Simulation summary

Within r2SCAN, zinc-blende manganese(II) selenide (F-43m) is found to have a largest atomic magnetic moment of 4.25 Bohr magnetons, a spontaneous magnetization of 0.00 T and a ferromagnetic stabilization energy relative to the lowest competing magnetic order of -137 meV per magnetic atom.
Within r2SCAN, tetragonal zinc manganite (I41/amd) is found to have a largest atomic magnetic moment of 3.23 Bohr magnetons, a spontaneous magnetization of 0.00 T and a ferromagnetic stabilization energy relative to the lowest competing magnetic order of -68 meV per magnetic atom.
tetragonal MnFe6PtN2 (I4/mmm) was studied in r2SCAN, where its largest atomic magnetic moment equals 3.14 Bohr magnetons, its spontaneous magnetization equals 2.13 T, its absolute value of the spin polarization at E_F equals 61 % and its ferromagnetic stabilization energy relative to the lowest competing magnetic order equals 20.7 meV per magnetic atom.
Within r2SCAN, tetragonal Mn3Co13Be2Si2 (P4/mmm) is found to have a largest atomic magnetic moment of 3.23 Bohr magnetons, a spontaneous magnetization of 1.66 T, an absolute value of the spin polarization at E_F of 47 % and a ferromagnetic stabilization energy relative to the lowest competing magnetic order of 11 meV per magnetic atom.
tetragonal Ca4Mn4Si3C (P4mm) was studied in r2SCAN, where its largest atomic magnetic moment equals 3.35 Bohr magnetons, its spontaneous magnetization equals 0.00 T, its absolute value of the spin polarization at E_F equals 0.0 % and its ferromagnetic stabilization energy relative to the lowest competing magnetic order equals -209.4 meV per magnetic atom.
Within r2SCAN, L21 Pd2MnAl (remark: the magnetic order is undecided) is found to have a largest atomic magnetic moment of 4.07 Bohr magnetons, a spontaneous magnetization of 0.88 T, an absolute value of the spin polarization at E_F of 19 % and a ferromagnetic stabilization energy relative to the lowest competing magnetic order of 1 meV per magnetic atom. Measurements on Pd2MnAl (cubic, Pm-3m) find an ordered moment of 4.4 μB (for Mn, 4.2 K).
Within r2SCAN, La2Co2Br (P-6m2) (remark: the magnetic order is undecided) is found to have a largest atomic magnetic moment of 1.71 Bohr magnetons, a spontaneous magnetization of 0.24 T, an absolute value of the spin polarization at E_F of 41 % and a ferromagnetic stabilization energy relative to the lowest competing magnetic order of 3 meV per magnetic atom.
Within r2SCAN, tetragonal MnCoRh3Be (P4/nmm) is found to have a largest atomic magnetic moment of 3.69 Bohr magnetons, a spontaneous magnetization of 0.08 T, an absolute value of the spin polarization at E_F of 38 % and a ferromagnetic stabilization energy relative to the lowest competing magnetic order of -86 meV per magnetic atom.
Within r2SCAN, tetragonal Mn5Ir2PtTe2 (P4/nmm) is found to have a largest atomic magnetic moment of 3.98 Bohr magnetons, a spontaneous magnetization of 0.00 T, an absolute value of the spin polarization at E_F of 0.0 % and a ferromagnetic stabilization energy relative to the lowest competing magnetic order of -235.1 meV per magnetic atom.
Within r2SCAN, tetragonal Ba2Co2O5 (P4/mmm) is found to have a largest atomic magnetic moment of 2.60 Bohr magnetons, a spontaneous magnetization of 0.00 T and an absolute value of the spin polarization at E_F of 0.0 %.
Within r2SCAN, monoclinic LaCoO(BO3) (Pm) is found to have a largest atomic magnetic moment of 2.38 Bohr magnetons, a spontaneous magnetization of 0.00 T, an absolute value of the spin polarization at E_F of 0.0 % and a ferromagnetic stabilization energy relative to the lowest competing magnetic order of -15 meV per magnetic atom.
Within r2SCAN, rhombohedral Sc2CBr (R3m) is found to have a largest atomic magnetic moment of 0.14 Bohr magnetons, a spontaneous magnetization of 0.09 T, an absolute value of the spin polarization at E_F of 18 % and a ferromagnetic stabilization energy relative to the lowest competing magnetic order of 6.4 meV per magnetic atom.
Within r2SCAN+U, tetragonal BaLaFe2O5 (P4/mmm) is found to have a largest atomic magnetic moment of 3.69 Bohr magnetons, a spontaneous magnetization of 0.00 T and a ferromagnetic stabilization energy relative to the lowest competing magnetic order of -121 meV per magnetic atom.
Within r2SCAN, tetragonal Ba3Fe2O5F2 (I4/mmm) is found to have a largest atomic magnetic moment of 3.56 Bohr magnetons, a spontaneous magnetization of 0.00 T and a ferromagnetic stabilization energy relative to the lowest competing magnetic order of -362.9 meV per magnetic atom.
tetragonal NdCr2AsO (I41/amd) was studied in BEEF-vdW (remark: 4f moments left out), where its largest atomic magnetic moment equals 2.17 Bohr magnetons, its spontaneous magnetization equals 0.00 T and its ferromagnetic stabilization energy relative to the lowest competing magnetic order equals -102 meV per magnetic atom.
orthorhombic Mo3Mn4P4 (Amm2) was studied in r2SCAN, where its largest atomic magnetic moment equals 4.08 Bohr magnetons, its spontaneous magnetization equals 0.00 T, its absolute value of the spin polarization at E_F equals 0.0 % and its ferromagnetic stabilization energy relative to the lowest competing magnetic order equals -54 meV per magnetic atom.
tetragonal Cu2Ni7O9 (I4/mmm) was studied in r2SCAN, where its largest atomic magnetic moment equals 1.57 Bohr magnetons and its spontaneous magnetization equals 0.00 T.
tetragonal LaMnSiF (P4/mmm) was studied in r2SCAN, where its largest atomic magnetic moment equals 3.51 Bohr magnetons, its spontaneous magnetization equals 0.00 T, its absolute value of the spin polarization at E_F equals 0.0 % and its ferromagnetic stabilization energy relative to the lowest competing magnetic order equals -142 meV per magnetic atom.
Within r2SCAN, CaMnSi (P4/nmm) is found to have a largest atomic magnetic moment of 3.75 Bohr magnetons, a spontaneous magnetization of 0.00 T and a ferromagnetic stabilization energy relative to the lowest competing magnetic order of -297 meV per magnetic atom. Experimentally, it has an ordered moment of 3.3 μB (for Mn, roughly, by neutron diffraction).
cubic Mn2BeAl (Fm-3m) was studied in r2SCAN, where its largest atomic magnetic moment equals 3.22 Bohr magnetons, its spontaneous magnetization equals 1.49 T, its absolute value of the spin polarization at E_F equals 10 % and its ferromagnetic stabilization energy relative to the lowest competing magnetic order equals 26 meV per magnetic atom.
Within r2SCAN, tetragonal Sr2TcO4 (I4/mmm) is found to have a largest atomic magnetic moment of 1.47 Bohr magnetons, a spontaneous magnetization of 0.00 T and a ferromagnetic stabilization energy relative to the lowest competing magnetic order of -320 meV per magnetic atom.
tetragonal Fe2Sc3F15 (P4/mmm) was studied in r2SCAN+U, where its largest atomic magnetic moment equals 4.08 Bohr magnetons, its spontaneous magnetization equals 0.00 T and its ferromagnetic stabilization energy relative to the lowest competing magnetic order equals -127 meV per magnetic atom.
Within r2SCAN, Ca2Co15Br2 (P-3) (remark: the magnetic order is undecided) is found to have a largest atomic magnetic moment of 1.95 Bohr magnetons, a spontaneous magnetization of 1.01 T, an absolute value of the spin polarization at E_F of 61 % and a ferromagnetic stabilization energy relative to the lowest competing magnetic order of 0.0 meV per magnetic atom.
Within r2SCAN+U, Mn4NCl5 (C2/c) is found to have a largest atomic magnetic moment of 4.01 Bohr magnetons, a spontaneous magnetization of 0.00 T and a ferromagnetic stabilization energy relative to the lowest competing magnetic order of -98 meV per magnetic atom.